With GGA-PBEsol, we obtain for stishovite (SiO2) [P42/mnm] an average volume per atom of 8 A^3/atom. Experimentally, it has a volume of 7.77 Å³/atom (diffraction).
Calculations on hexagonal MoP with r²SCAN yield an average volume per atom of 14 A^3/atom. Experimentally, MoP (P-6m2) has a volume of 14.35 Å³/atom (diffraction).